DFT results

At the LDA level, MoP2 (space group Cmc21) (at 6 GPa) shows a volume of 13.9 Å^3/atom. According to HSE06+D3, C8O4Se2 (space group Pnnm) (P = 1 GPa) has a volume of 14.5 Å^3/atom. When C8O4Se2 (Pnnm) at ambient pressure is measured, the volume is 15.39 Å³/atom (diffraction). At the r²SCAN level, Zn2MgS2Se (space group I4mm) shows a volume of 18.7 Å^3/atom. According to GFN1-xTB (tight binding), GeSi2 (space group P-3m1) ((0001) biaxial strain, ε = -1.2%) has a volume of 22.3 Å^3/atom.